Task: estimate the r2SCAN+rVV10 result for rhombohedral SrCaIrGa (R3m, #160) (remark: metallic, and in good metals electrons carry most of the heat).
Answer: bulk over shear modulus 3.01, longitudinal sound speed 2.96 km/s, transverse sound speed 1.42 km/s, mean sound speed 1.60 km/s, Debye temperature 153 K and minimum lattice thermal conductivity 0.33 W/(m K)

Task: estimate the r2SCAN+rVV10 result for Al2Si2O5(OH)4 (Cc).
Answer: volume 9.4 Å³/atom
Measurements on it find a volume of 9.68 Å³/atom (diffraction).

Q: What does r2SCAN give for monoclinic Cu2NiS3 (Cc, #9)?
A: The volume is 16.9 Å³/atom.

Q: What does r2SCAN give for orthorhombic Sc5Ru6Sb (Immm, #71)?
A: The interband ε2 (3 eV) is 15 and the interband ε2 (5 eV) is 15.

Q: What does r2SCAN give for hexagonal iron monogermanide (P6/mmm, #191)?
A: The mean Bader basin volume (Fe) is 11.3 Å³ and the mean Bader basin volume (Ge) is 18.1 Å³.

Task: estimate the r2SCAN result for rhombohedral EuHf(SO4)3 (R3c, #161).
Answer: other spins edge below the valence band top 5.00 eV and other spins edge above the conduction band bottom 0.03 eV

Task: estimate the r2SCAN result for rhombohedral Zr8C5N3 (R-3m, #166).
Answer: interband ε2 (0.5 eV) 9.3, interband ε2 (0.75 eV) 3.6, interband ε2 (1 eV) 4.1, interband ε2 (1.25 eV) 3.1, interband ε2 (1.5 eV) 3.6 and interband ε2 (2 eV) 3.9

Q: What does r2SCAN give for orthorhombic Pd5PtSn4 (Immm, #71)?
A: The interband ε2 (3 eV) is 12 and the interband ε2 (5 eV) is 7.4.

Task: estimate the r2SCAN result for tetragonal YNiAuSi2 (I-4m2, #119).
Answer: elastic constant (C11) 214 GPa, elastic constant (C12) 75.3 GPa, elastic constant (C13) 108 GPa, elastic constant (C33) 243 GPa, elastic constant (C44) 74.6 GPa and elastic constant (C66) 47.5 GPa

Task: estimate the r2SCAN result for tetragonal Sr2AgAu4Ga3 (P-4m2, #115) (remark: metallic, and in good metals electrons carry most of the heat).
Answer: bulk over shear modulus 4.87, longitudinal sound speed 3.15 km/s, transverse sound speed 1.27 km/s, mean sound speed 1.43 km/s, Debye temperature 153 K and minimum lattice thermal conductivity 0.40 W/(m K)

Task: estimate the r2SCAN result for tetragonal La2MgPd3Ga4 (P-4m2, #115).
Answer: colour CIELAB (L*) 79, colour CIELAB (a*) 2, colour CIELAB (b*) 6 and colour CIELAB (C*) 6

Q: What does r2SCAN give for trigonal Cs3Ag2AcF9 (P-3m1, #164)?
A: The net magnetic moment is 0.07 μB/atom.

Q: What does r2SCAN give for trigonal GaSiO3 (P-31m, #162)?
A: The shear modulus is 79.6 GPa, the Young's modulus is 205 GPa, the Poisson ratio is 0.28, the density is 4.24 g/cm³, the hydrostatic bulk modulus is 152 GPa and the universal anisotropy index is 2.0.

Task: estimate the r2SCAN+rVV10 result for rhombohedral Na2TlAsCl6 (R3, #146).
Answer: mean Bader basin volume (Na) 9.2 Å³, mean Bader basin volume (Tl) 31.8 Å³, mean Bader basin volume (As) 14.4 Å³ and mean Bader basin volume (Cl) 32.9 Å³

Task: estimate the r2SCAN result for tetragonal TiGaAl (I41/amd, #141).
Answer: resistivity times mean free path along worst axis 29.4 ×10⁻¹⁶ Ω m²

Task: estimate the r2SCAN+rVV10 result for La7SbP5 (Cmcm).
Answer: mean Bader basin volume (La) 24.7 Å³, mean Bader basin volume (Sb) 47.1 Å³ and mean Bader basin volume (P) 32.7 Å³